Simulation summary

crystal, space group, system, theory, remark, result, experiment
cuprite Cu2O, -, +3% shear strain between [001] and [110], LDA, doubtful, m_h* (harmonic average over directions) 0.438 m₀, "unstrained Cu2O (cuprite, Pn-3m): hole mass = 0.7 m_e (single crystal, 1.2 K, magneto-absorption up to 32 T with exciton level fit)"
cubic perovskite BaTiO3, -, +1.5% shear strain between [001] and [110], PET-OMat-S (machine-learned potential), -, E_strained − E_unstrained 1.115 meV/atom; shear stress 1.793 GPa, -
PbCaTiZrO6, F-43m, -, r²SCAN, -, electron effective mass 0.70 m₀, -
MgI2O6, P3, -0.8% biaxial strain in the (0001) plane, PET-OMAD-S+D3(BJ) (machine-learned potential), doubtful: it relaxed to a cell whose proportions differ from the given one's by over 8%, E_strained − E_unstrained 0.613 meV/atom; direction-averaged in-plane stress σ_ip (positive for tension) -0.959 GPa, -
NaMn2InTe4, I-42m, +4.5% uniaxial strain along [110], SevenNet-l3i5+D3(BJ) (machine-learned potential), -, average volume per atom 33.5 Å^3/atom, -
Cd3SSeTe, P3m1, -3% biaxial strain in the (11-20) plane, PET-OMAD-S (machine-learned potential), -, average volume per atom 28.0 Å^3/atom, -
NbMoRuCo, Pmmm, -, LDA, -, average volume per atom 13.8 Å^3/atom, -
ZrCl4, P2/c, +2.4% shear strain between [001] and [010], PBE+D3(BJ), -, mean nearest-neighbour (NN) spacing 2.392 Å; minimum first-shell coordination distance d_min of Cl 2.322 Å; longest Cl–neighbour distance in the first coordination sphere 2.682 Å, -